First-principles data

* HCoO₂ in P2₁, no. 4: r²SCAN+rVV10 atomic volume 7.8 A^3/atom [measured: HCoO2 (P63/mmc): volume = 7.77 Å³/atom (diffraction)]
* ZrWSn₂S₈ in C2/m, no. 12: BEEF-vdW E_f -0.70 eV per atom
* Mn4S3Se in Cm: r²SCAN (remark: not the ground state) ρ 3.514 g/cm^3, average nearest-neighbor distance 2.455 Å, lattice parameter a 13.41 Å, lattice parameter b 4.040 Å, c-axis length 6.998 Å, β angle of the conventional unit cell 100.1 deg
* MnPd2In in Fm-3m, at 10 GPa: TPSS atomic volume 15.1 A^3/atom
* AgNCO in Cmcm, +0.8% biaxial strain in the (010) plane: rVV10 (remark: without LO-TO splitting) highest phonon wavenumber at q = 0 (without LO–TO splitting) 2088 cm⁻¹
* InAl₃P₃Sb in Pmm2, no. 25, (001) in-plane biaxial strain of -1.5%: PET-OMAD-S (machine-learned potential) lowest zone-centre optic mode frequency (negative when imaginary) 59.94 cm⁻¹
* MnIn in P6/mmm, no. 191: SCAN+rVV10 D(E) averaged from about 0.2 eV below to about 0.2 eV above EF 0.520 states/eV per atom, spin polarization near the Fermi level -49.62 %, largest on-site spin moment 3.741 Bohr magnetons
* CsKCdO₂ in C2/m, no. 12: HSE effective mass of electrons 0.42 mₑ
* Ta₅TiCN₅ in P3m1, no. 156: GGA-PBEsol stiffness matrix element C33 836.0 GPa, stiffness matrix element C44 190.2 GPa, ν (Hill average) 0.227, longitudinal wave speed cL in a polycrystal 6.820 km s⁻¹, polycrystalline transverse sound velocity 4.052 km s⁻¹, Debye temperature from elastic constants 608.8 K
* NaAgLiRhH₆ in P3m1, no. 156: r²SCAN+D3(BJ)-ATM effective mass of electrons 0.53 mₑ
* Al₂Se₅ in I4/m, no. 87: r²SCAN atomic volume 25.2 A^3/atom
* V₇W in I4/mmm, no. 139: HSE atomic volume 13.4 A^3/atom
* Zn₂AgGa in P4/mmm, no. 123: GGA-PBEsol D(E) averaged from about 0.2 eV below to about 0.2 eV above EF 0.319 states/eV per atom, direction-averaged Drude plasma frequency 9.717 eV, ab-plane unscreened plasma frequency 9.991 eV, c-axis Drude plasma frequency 9.143 eV, direction-averaged ρλ 7.208 10⁻¹⁶ Ω m², bulk resistivity × MFP, basal plane 6.736 10⁻¹⁶ Ω m²
* ZrCo2As2 in I4/mmm: GGA-PBEsol atomic volume 14.2 A^3/atom
* MgCd₂S₃ in P3̄m1, no. 164: GGA-PBEsol atomic volume 19.0 A^3/atom
* infinite-layer CaCuO₂, -1% [100] uniaxial strain: SevenNet-0 (machine-learned potential) atomic volume 12.0 A^3/atom
* MnGaSi in I4/mmm, no. 139: r²SCAN lattice parameter a 2.941 Å, c-axis length 18.32 Å, ρ 6.403 g/cm^3, average nearest-neighbor distance 2.398 Å
* rhombohedral Ni₃C, under biaxial strain of +2.4% in the (0001) plane, other dimensions fixed: HSE lowest zone-centre optic mode frequency (negative when imaginary) 129.4 cm⁻¹
* SrInGaSnO6 in R3, on the lattice of SrAlInSnO6: HSE calculated lowest direct band-gap energy E_dir 3.722 eV
* InGaAl₂N₄ in R3̄m, no. 166, -2% [0001] uniaxial strain: GGA-PBEsol calculated lowest direct band-gap energy E_dir 2.446 eV
* Hf₃ZrZn₂N₂ in Cm, no. 8: GGA-PBEsol D(E) averaged from about 0.4 eV below to about 0.4 eV above EF 0.439 states/eV per atom, VRH shear modulus G 80.27 GPa, isotropic Young's modulus in the Voigt–Reuss–Hill (VRH) scheme 204.1 GPa, maximum zone-centre vibrational frequency of the computational cell 554.4 cm⁻¹, mixing energy relative to Hf₂ZnN and Zr₂ZnN in the R3̄m structure -2.668 meV per atom, ν (Hill average) 0.271
* MoSe₂ in R3̄m, no. 166: r²SCAN+rVV10 D(E) averaged from about 0.2 eV below to about 0.2 eV above EF 0.308 states/eV per atom, mean Fermi speed 3.796 10⁵ m/s
* K2YBiSe4 in P2/m: r²SCAN atomic volume 29.8 A^3/atom
* Lu₃S₄ in C2/m, no. 12: HSE calculated electronic band gap 0.00 eV
* Rb4TlBr5 in I4: HSE12s (remark: doubtful) reciprocal of the direction-averaged inverse hole effective mass 1.130 mₑ
* Cd₂ZnSeTe₂ in C222, no. 21: optPBE-vdW calculated electronic band gap 0.00 eV
* PbSnSSe in R3m, no. 160, pressure: 1.5 GPa: CAM-B3LYP atomic volume 28.1 A^3/atom
* InGaPAs in P3m1, +0.8% biaxial strain in the (10-10) plane: r²SCAN calculated lowest direct band-gap energy E_dir 0.330 eV
* In₂GaAlO₆ in P6̄m2, no. 187, pressure: 20 GPa: PBE0-1/3 calculated lowest direct band-gap energy E_dir 6.163 eV
* YAuZnAl2 in I4mm: r²SCAN calculated electronic band gap 0.00 eV
* Bi₂TeSe₂ in C2/m, no. 12: GFN1-xTB (tight binding) atomic volume 27.1 A^3/atom [measured: Bi2TeSe2 (R-3m): volume = 29.43 Å³/atom (diffraction)]
* ZnSiAsP in I2₁2₁2₁, no. 24: GGA-PBEsol lowest zone-centre optic mode frequency (negative when imaginary) 83.89 cm⁻¹